{"formula": "Ca2AgInTe4", "sg": "I-42m", "xc": "LMBJ", "remark": "doubtful", "hole mass (harmonic mean over directions) [m_e]": 2.197}
{"formula": "Sr-Ti-Ir-Ga compound SrTiIrGa", "sg": "F4̄3m", "xc": "SevenNet-l3i5 (machine-learned potential)", "remark": "without LO-TO splitting", "top optical phonon [cm-1]": 230}
{"formula": "Ga3PO7", "sg": "R3m", "xc": "PBEsol", "volume [Å³/atom]": 11, "experimental value": "volume 10.98 Å³/atom (293 K, diffraction)"}
{"formula": "Nb-W compound NbW", "sg": "Pmm2", "xc": "PBEsol", "density of states within about 0.2 eV of the Fermi level [states/eV per atom]": 0.920}
{"formula": "TaO", "sg": "R-3m", "case": "at 16 GPa", "xc": "r2SCAN", "lattice constant a [Å]": 2.758, "lattice constant c [Å]": 9.497, "density [g/cm³]": 15.68, "mean distance to the nearest neighbour [Å]": 2.245, "shortest distance from Ta to its first shell of neighbours [Å]": 2.245, "longest distance from Ta to its first shell of neighbours [Å]": 2.245}
{"formula": "MgRuO4", "sg": "Pnc2", "case": "+1.6% biaxial strain in the (001) plane", "xc": "PBEsol", "density of states within about 0.4 eV of the Fermi level [states/eV per atom]": 0.629, "energy relative to the unstrained cell [meV/atom]": 3.864, "mean in-plane stress, positive in tension [GPa]": 3.624}
{"formula": "V₂W₂C₃ (vanadium tungsten carbide)", "sg": "Imm2", "xc": "r2SCAN", "energy of formation [eV/atom]": -0.3}
{"formula": "FeCuN", "sg": "P4/nmm", "case": "at 12 GPa", "xc": "r2SCAN", "density of states within about 0.2 eV of the Fermi level [states/eV per atom]": 0.508, "spin polarisation near the Fermi level [%]": -16.72, "largest spin moment on one atom [μB]": 3.010}